Simulation summary

DFT-PBEsol predicts that BiIn3O6 [#146] (-1% biaxial strain parallel to (11-20)) has a V/N of 13.5 Å³ per atom.
rev-vdW-DF2 gives GaN [P63/mmc] (remark: without LO-TO splitting) a highest-frequency Γ mode without LO–TO splitting of 714 cm^-1. In experiments on GaN (F-43m), the highest zone-centre phonon is 552 cm⁻¹.